Simulation summary

When Ca₂Nb₄IrPt₃ (Amm2) is calculated with r²SCAN (remark: doubtful: it relaxed to a cell whose proportions differ from the given one's by over 8%), the formation energy is -0.47 eV per atom.

When a neutral P-site vacancy (site 1 of 6) in GaB₂P₃ (Cm) (cell size N_atoms = 24) is calculated with PBEsol (remark: doubtful: the moment doesn't fit the electron count, so bands are partly filled on this k-mesh), the net spin moment of the cell is 0.896 μB and the largest spin moment on one atom is 0.241 μB.

We ran rVV10 on a free-standing 2D crystal of HfSn₂S₃Se₃ (R3) (1L) (remark: doubtful) and found that its electron affinity is 5.79 eV.

When a free-standing 2D crystal of Hf₂SnSe₆ (C2/m) (number of layers: 2) is calculated with rVV10, the cleavage energy is 0.38 J/m².

We ran PBEsol on a neutral B interstitial in Pt₃Au (R3̄m) (36-atom host supercell, Pt-rich regime) (remark: doubtful: it relaxed to a cell whose proportions differ from the given one's by over 8%) and found that its formation energy is -0.42 eV.

We ran r2SCAN+rVV10 on a neutral Zn vacancy in ZnCrPO5 (P-1) (32-atom cell, from the pure elements) (remark: doubtful: it includes the strain energy of another functional's geometry) and found that its formation energy is 3.39 eV.

When the (0001) surface of V2WMo2 (R-3m) (8.9 Å film) is calculated with r2SCAN+SOC, the work function is 3.99 eV.

When a neutral O vacancy (site 1 of 3) in Mn4SnO8 (C2/m) (26-atom cell) is calculated with LDA (remark: not the ground state), the net spin moment of the cell is 32 μB and the largest spin moment on one atom is 3.981 μB.

When the (100) face of TiMo₈ (C2/m) (18.0 Å thick) is calculated with SG4, the density of states within about 0.2 eV of the Fermi level is 0.662 states/eV per atom.

We ran PET-OMat-S (machine-learned potential) on La₃Pt₂NiIn₃ (P6̄2m) and found that its volume is 23.8 Å³ per atom.

When the (111) face of Fe₂Rh₆B (Fm3̄m) (8.9 Å thick) is calculated with r²SCAN, the calculated band gap is 0.00 eV.

When Ba₃UAgS₆ (R3̄c) is calculated with HSE06 (remark: doubtful: the k-points may have missed a band edge, or a crossing of bands), the calculated widest gap near the Fermi level is 2.922 eV and the calculated gap between filled and empty levels is 2.922 eV.

We ran PBEsol on FeAl₂Cd₄ (C2/m) and found that its reflectance at 589 nm is 64.67 %, its refractive index at 589 nm is 4.652, its extinction coefficient at 589 nm is 4.551, its refractive index at 193 nm is 0.418 and its extinction coefficient at 193 nm is 1.897.

When the (112̄0) face of CoNi₃Cu₄ (R3m) (4.9 Å thick) is calculated with PBEsol, the work function is 4.55 eV.

We ran LDA on NaCN (Pnma) (remark: doubtful: it includes the strain energy of another functional's geometry) and found that its formation energy is -0.10 eV per atom. When NaCN (Fm-3m) is measured, the formation enthalpy is -89.79 kJ/mol (298 K).

When a neutral Nb-on-W antisite (next to 4 Nb and 4 W) in NbW3 (Fm-3m) (32-atom cell) is calculated with HSE06, the density of states within about 0.4 eV of the Fermi level is 0.352 states/eV per atom.

When a neutral Al-site vacancy (site 6 of 6) in Al₆P₂As₃Sb (Pmm2) (cell size N_atoms = 24) is calculated with PBEsol (remark: doubtful), the net spin moment of the cell is 0.087 μB and the largest spin moment on one atom is 0.008 μB.

When the (100) face of Ni₄ZnAl (C2/m) (7.6 Å thick) is calculated with r²SCAN, the density of states within about 0.2 eV of the Fermi level is 1.053 states/eV per atom.

We ran r²SCAN on a Zn-for-Fe substitution in FePdNi₂N (P4/mmm) (on 1 of 6 sublattice sites) and found that its density of states within about 0.4 eV of the Fermi level is 0.713 states/eV per atom, its spin polarisation near the Fermi level is -53.89 %, its net spin moment of the cell is 21.92 μB and its largest spin moment on one atom is 3.032 μB.

When the (100) surface of Fr2MoOCl5 (I4mm) (14.5 Å film) is calculated with HSE06, the largest spin moment on one atom is 0.486 μB.

When Ni substituting for Fe in FePt2Sn4 (P-1) (1 in 4) is calculated with HISS, the density of states within about 0.4 eV of the Fermi level is 0.248 states/eV per atom, the spin polarisation near the Fermi level is 1.46 %, the net spin moment of the cell is 2.669 μB and the largest spin moment on one atom is 3.148 μB.

We ran r²SCAN on a Ni-for-Fe substitution in MgHfFe₄ (F4̄3m) (on 1 of 16 sublattice sites) and found that its density of states within about 0.4 eV of the Fermi level is 0.726 states/eV per atom, its spin polarisation near the Fermi level is -43.52 %, its net spin moment of the cell is 30.63 μB and its largest spin moment on one atom is 2.453 μB.

When Ge substituting for Si in HfRu2Si2 (I4/mmm) (1 in 10) is calculated with rev-vdW-DF2 (remark: doubtful: it includes the strain energy of another functional's geometry), the substitution energy is 0.99 eV.

We ran PBEsol+D3 on a neutral Li interstitial in TlGeSbBr₆ (P312) (27-atom supercell, referenced to the pure elements) (remark: doubtful: it includes the strain energy of another functional's geometry) and found that its formation energy is -1.06 eV.

We ran HSE06 on ordered RuGe₀.₅Sn₀.₅ (P4/mmm) and found that its calculated band gap is 0.00 eV.

We ran r²SCAN on Sr₃Ca₃As₄P₂ (P6̄2m) and found that its formation energy is -1.27 eV per atom.

When Ti₃MoPt (Cmcm) is calculated with PET-MAD-S 1.6 (machine-learned potential), the bulk modulus is 152 GPa.

When the (010) face of TaNb₂Mo₃ (Amm2) (9.6 Å thick) is calculated with r²SCAN, the work function is 3.76 eV.

When a Bi-for-Sb substitution in rosiaite-type MnSb₂O₆ (with 8.33% bismuth) is calculated with r²SCAN, the calculated widest gap near the Fermi level is 0.565 eV and the calculated gap between filled and empty levels is 0.565 eV. As measured, MnSb2O6 (P321) has a band gap of 1.78 eV (nanostructure, photoacoustic spectroscopy).

We ran rVV10 on V₂Sn₂S₅Se₃ (Cm) and found that its calculated band gap is 0.00 eV.

We ran HSE06 on Ba3Mg2As4 (C2/m) and found that its calculated widest gap near the Fermi level is 0.202 eV and its calculated gap between filled and empty levels is 0.202 eV.

We ran PBEsol+DMFT on a Co-for-Ni substitution (site 4 of 4) in Pt₂Ni₁₂Si₇ (P6̄) (with 8.33% cobalt) and found that its largest lasting moment of a d shell in the paramagnet is 0.331 μB and its largest instantaneous moment of a d shell is 1.421 μB.